Calculated properties

According to DFT (PBEsol), Cs3AgO [P6_3/mmc] (-3% biaxial strain in the (10-10) plane, other dimensions held) (remark: without LO-TO splitting) has a top optical phonon of 331 cm-1.
At the SevenNet-0 (machine-learned potential) level, TiCo2Al [P4/mmm] (-2.4% uniaxial strain along [001]) (remark: without LO-TO splitting) shows a top optical phonon of 348 cm-1.
According to DFT (PBEsol), ScInAlN3 [C2/m] (remark: without LO-TO splitting) has a top optical phonon of 661 cm-1.
According to PET-OMAD-S (machine-learned potential), CaHfAu2Sn4 [P4/mmm] (remark: without LO-TO splitting) has a top optical phonon of 215 cm-1.
According to PET-MAD-S 1.6 (machine-learned potential), Ga2AsCl [Pmn21] (remark: without LO-TO splitting) has a top optical phonon of 297 cm-1.
At the MACE-MPA-0 (machine-learned potential) level, GeZrO3 [Amm2] (remark: without LO-TO splitting) shows a top optical phonon of 582 cm-1.
According to PET-OMAD-S (machine-learned potential), LiCuSb [P6_3mc] (remark: without LO-TO splitting) has a top optical phonon of 293 cm-1.
According to r2SCAN meta-GGA, ScAlN2 [Pna21] (remark: without LO-TO splitting) has a top optical phonon of 745 cm-1.
At the PET-MAD-S 1.6 (machine-learned potential) level, YSc2GaN4 [R3m] (remark: without LO-TO splitting) shows a top optical phonon of 672 cm-1.
At the SevenNet-0 (machine-learned potential) level, FePtCoNi [Pmmm] (remark: without LO-TO splitting) shows a top optical phonon of 196 cm-1.
At the PET-OMat-S (machine-learned potential) level, L10 NiFe [P4/mmm] (+0.5% biaxial strain in the (001) plane) (remark: without LO-TO splitting) shows a top optical phonon of 282 cm-1.
At the r2SCAN meta-GGA level, a 2D sheet of InGaSe2 (remark: without LO-TO splitting) shows a top optical phonon of 270 cm-1.
At the DFT (PBE) level, 4H-SiC [P63mc] (-1.2% biaxial strain in the (0001) plane) (remark: without LO-TO splitting) shows a top optical phonon of 906 cm-1. In the lab, unstrained SiC (3-layer polytype, F-43m) shows a highest zone-centre phonon of 795 cm⁻¹ (Raman).
At the MACE-MPA-0 (machine-learned potential) level, ScTiO3 [R-3c] (remark: without LO-TO splitting) shows a top optical phonon of 561 cm-1.
According to SevenNet-l3i5 (machine-learned potential), Eu3STe2 [P-3m1] (remark: without LO-TO splitting) has a top optical phonon of 167 cm-1.
According to MACE-MPA-0 (machine-learned potential), CdMn3Te4 [P-3m1] (remark: without LO-TO splitting) has a top optical phonon of 153 cm-1.
At the MEAM (force field) level, Mn3Fe3Ni4 [P4/mmm] (remark: without LO-TO splitting) shows a top optical phonon of 265 cm-1.
At the MACE-MPA-0 (machine-learned potential) level, zincite (ZnO) (+1.6% uniaxial strain along [1-100]) (remark: without LO-TO splitting) shows a top optical phonon of 499 cm-1. Experiment gives unstrained ZnO (P63mc) a highest zone-centre phonon of 551.7 cm⁻¹ (single crystal, 10 K, inelastic neutron scattering).
At the DFT (PBE) level, Sr2ZnWO6 [Fm-3m] (remark: without LO-TO splitting) shows a top optical phonon of 833 cm-1. When Sr2ZnWO6 (P21/c) is measured, the highest zone-centre phonon is 855 cm⁻¹ (powder, Raman).
At the MACE-MPA-0+D3(BJ) (machine-learned potential) level, chloromagnesite (MgCl2) (+2.4% biaxial strain in the (0001) plane) (remark: without LO-TO splitting) shows a top optical phonon of 306 cm-1.
According to r2SCAN meta-GGA, a 2D sheet of MoS2 (remark: without LO-TO splitting) has a top optical phonon of 468 cm-1.
According to SevenNet-0 (machine-learned potential), scotlandite (PbSO3) (remark: without LO-TO splitting) has a top optical phonon of 849 cm-1. In the lab, it shows a highest zone-centre phonon of 935 cm⁻¹ (Raman).
At the r²SCAN+D3(BJ)-ATM level, WMoS3Se [P3m1] (remark: without LO-TO splitting) shows a top optical phonon of 448 cm-1.
According to MEAM (force field), rocksalt TiN [Fm-3m] (+0.5% uniaxial strain along [110]) (remark: without LO-TO splitting) has a top optical phonon of 548 cm-1.
According to DFT (PBEsol), zinc-blende InSb [F-43m] (+2% biaxial strain in the (001) plane) (remark: doubtful: differences from other cells or methods may come from unequal k-meshes, smearings or other settings; without LO-TO splitting) has a top optical phonon of 170 cm-1. As measured, unstrained InSb (zinc blende, F-43m) has a highest zone-centre phonon of 180 cm⁻¹ (Raman spectroscopy).
According to DFT (PBEsol), a sheet of WSSe (-2.4% biaxial strain in its plane) (remark: without LO-TO splitting) has a top optical phonon of 428 cm-1.
At the DFT-LDA level, Pb2SSe [P4/nmm] (remark: without LO-TO splitting) shows a top optical phonon of 192 cm-1.
At the MACE-MPA-0 (machine-learned potential) level, Sn2Si3C5 [R3m] (remark: without LO-TO splitting) shows a top optical phonon of 917 cm-1.
At the DFT (PBEsol) level, alpha-Li3N (remark: without LO-TO splitting) shows a top optical phonon of 682 cm-1.
At the PET-OMAD-S (machine-learned potential) level, Ru3Sb4 [C2/m] (remark: without LO-TO splitting) shows a top optical phonon of 236 cm-1.
According to SevenNet-l3i5 (machine-learned potential), Ge2BC2 [I4/mmm] (remark: without LO-TO splitting) has a top optical phonon of 1830 cm-1.
According to MACE-MPA-0 (machine-learned potential), AgScOS [P3m1] (remark: without LO-TO splitting) has a top optical phonon of 397 cm-1.